First-principles data

magnesium monoxide (MgO), -0.8% biaxial strain in the (001) plane by GW (G0W0 from LDA) -> theoretical band gap 7.30 eV [experiment: unstrained MgO (rock salt, Fm-3m): band gap = 7.83 eV]
trigonal Al3AgNi (P3m1), +2.4% biaxial strain in the (0001) plane by DFT (LDA) -> density of states within about 0.4 eV of the Fermi level 0.215 states/eV per atom, energy relative to the unstrained cell 14.32 meV/atom, mean in-plane stress, positive in tension 6.173 GPa
tetragonal Au8CoEu2 (P4/mmm) by PBE+U -> net moment 1.12 μB per atom
BO2N (Pmm2), on the lattice of BC2N by PBE+D3 -> theoretical band gap 0.00 eV
antiperovskite Sc3BIn (Pm-3m) by DFT-PBEsol (remark: doubtful: differences from other cells or methods may come from unequal k-meshes, smearings or other settings) -> longitudinal speed of sound in a polycrystal 6.076 km/s, transverse speed of sound in a polycrystal 3.653 km/s, elastic Debye temperature 444.1 K
CuAu-type In0.5Ga0.5P by DFT (r2SCAN) -> volume 23.0 Å³ per atom
B1 lithium chloride, -1% biaxial strain in the (001) plane by DFT (r2SCAN) -> volume 16.2 Å³ per atom [experiment: unstrained LiCl (Fm-3m): volume = 17.00 Å³/atom (diffraction)]
KCd4P3 (R-3m), +1.5% biaxial strain in the (0001) plane by DFT-PBEsol (remark: without LO-TO splitting) -> top optical phonon 271 cm⁻¹
ZrTe2, sheet, +0.75% biaxial strain in its plane by PET-OMAD-S (machine-learned potential) (remark: without LO-TO splitting) -> top optical phonon 222 cm⁻¹
tetragonal TiCuKN2 (P-4m2), -0.5% biaxial strain in the (001) plane by DFT-PBEsol (remark: doubtful) -> mean electron mass 0.45 electron masses
rhombohedral BiCuSe2 (R3m) by DFT-PBE -> lattice constant a 4.227 Å, lattice constant c 21.58 Å, density 6.421 g/cm³, mean distance to the nearest neighbour 2.580 Å
monoclinic PtSn2S3Se3 (Cm), +0.8% biaxial strain in the (001) plane by optB88-vdW -> volume 23.8 Å³ per atom
rhombohedral WTa2HfC4 (R3m) by MACE-MPA-0 (machine-learned potential) -> bulk modulus 361 GPa
tetragonal ZrGeSi2O8 (I-4) by rigid-ion Morse (force field) (remark: without LO-TO splitting) -> top optical phonon 1003 cm⁻¹
tetragonal Hf4CP4 (I4/mmm), -2.4% biaxial strain in the (001) plane by DFT-PBE -> energy relative to the unstrained cell 15.54 meV/atom, mean in-plane stress, positive in tension -4.422 GPa
tetragonal ordered Ga0.5Al0.5Sb (P-4m2) by DFT-PBEsol -> volume 28.8 Å³ per atom
wurtzite beryllium telluride (P63mc), +1.5% biaxial strain in the (0001) plane, other dimensions held by vdW-DF-cx -> energy relative to the unstrained cell 8.761 meV/atom, mean in-plane stress, positive in tension 3.216 GPa
rhombohedral ordered GaSe0.5S0.5 (R3m) by PBE0@PBE -> theoretical smallest direct gap 2.447 eV
orthorhombic ordered Mg0.5Zn0.5F2 (Cmmm), +0.8% uniaxial strain along [010] by DFT-PBE -> energy relative to the unstrained cell 0.311 meV/atom, uniaxial stress, positive in tension 1.079 GPa
trigonal ordered Si0.5Ge0.5 (P3m1) by Tersoff (force field) -> lowest optical phonon at the zone centre (negative if imaginary) 103.9 cm⁻¹
cubic TiNaTlF6 (F-43m) by DFT-PBEsol (remark: doubtful) -> hole mass (harmonic mean over directions) 1.948 m_e
Ge2BiSbTe5 (R3m), -0.8% biaxial strain in the (0001) plane by rev-vdW-DF2 -> volume 30.9 Å³ per atom
rhombohedral NbHfCN (R3m), +4.5% biaxial strain in the (0001) plane by DFT-PBEsol -> volume 11.9 Å³ per atom
cubic InMo4Se8 (F-43m) by PET-OMat-S (machine-learned potential) -> lowest optical phonon at the zone centre (negative if imaginary) 83.68 cm⁻¹
tetragonal barium calcium tungsten oxide (Ba2CaWO6) (I4/m) by rSCAN -> theoretical band gap 3.02 eV [experiment: band gap = 3.6 eV (powder, diffuse reflectance)]
TiMoSe2S2 (P-6m2), -3% biaxial strain in the (0001) plane by DFT (LDA) -> density of states within about 0.2 eV of the Fermi level 0.307 states/eV per atom
tetragonal V2O2Se (I41md), at 4.5 GPa by DFT-PBEsol -> change in volume -12.47 %
monoclinic BiSbSe3 (Cc) by revPBE -> hole mass (harmonic mean over directions) 0.691 m_e
AgCuO (Cmme), at 10 GPa by DFT-PBEsol -> lowest optical phonon at the zone centre (negative if imaginary) -44.23 cm⁻¹
NbAs (I41md), -2% biaxial strain in the (110) plane by DFT-PBEsol -> strain normal to the (110) plane 0.829 %
Bi2SbAsSe3Te3, 2D slab, -2% biaxial strain in its plane by DFT-PBEsol -> energy relative to the unstrained cell 6.312 meV/atom, mean in-plane stress, positive in tension -1.804 N/m
W4S3Se5 (P3m1), +1.5% biaxial strain in the (0001) plane by PBE+D3(BJ) -> lattice constant a 3.278 Å, lattice constant c 24.90 Å, density 8.790 g/cm³, mean distance to the nearest neighbour 2.482 Å, shortest distance from W to its first shell of neighbours 2.426 Å, longest distance from W to its first shell of neighbours 2.542 Å